Computed values

Compound; Space group; Case; experiment; Method; Remark; Result
monoclinic Sr2HfPbO6; C2/m, no. 12; -; -; LDA; -; mean electron mass 0.38 electron masses
monoclinic MoReTe4; C2/m, no. 12; -2.4% uniaxial strain parallel to [010]; -; rev-vdW-DF2; -; "density of states within about 0.4 eV of the Fermi level 0.376 states/eV per atom; uniaxial stress, positive in tension -1.624 GPa"
monoclinic Na2CO3; C2/m, no. 12; biaxial ε_∥ = +1.2%, (100) plane; -; PBE; -; "longest distance from Na to its first shell of neighbours 2.759 Å; strain normal to the (100) plane -0.770 %"
rhombohedral AlBAsSb; R3m, no. 160; -; -; PET-OMAD-S (machine-learned potential); -; bulk modulus 80 GPa
W2MoReS8; P-6m2; -2% biaxial strain in the (0001) plane; -; PBE+D3(BJ); -; volume 16.7 Å³ per atom
InAlO3; R32; -; -; PBE; -; mean electron mass 0.25 electron masses
α-Si3N4; P31c, no. 159; biaxial ε_∥ = -0.5%, (11-20) plane; unstrained Si3N4 (P31c): optical gap 5.6 eV (powder, diffuse reflectance edge); PBEsol; -; theoretical smallest direct gap 4.558 eV
rhombohedral MgZn5O6; R3, no. 146; ε_biax = +3% in the (10-10) plane, all other strains zero; -; PBEsol; -; theoretical band gap 0.91 eV
Li4Mn3NiO8; R-3m; -; -; LDA; "not the ground state; doubtful"; "density of states within about 0.4 eV of the Fermi level 0.313 states/eV per atom; spin polarisation near the Fermi level -86.37 %"
perovskite CdSnO3; -; -; band gap 3.0 eV (powder); HSE06@PBE; -; theoretical smallest direct gap 2.459 eV
monoclinic Mn2CoNi; P2/m, no. 10; biaxial ε_∥ = -1.2%, (001) plane; -; MEAM (force field); -; volume 11.4 Å³ per atom
rhombohedral Ti4VCN4; R3m, no. 160; biaxial ε_∥ = -0.75%, (0001) plane; -; PBE; -; "lattice constant a 2.977 Å; lattice constant c 36.85 Å; density 5.466 g/cm³; mean distance to the nearest neighbour 2.104 Å; shortest distance from N to its first shell of neighbours 2.081 Å; longest distance from N to its first shell of neighbours 2.141 Å"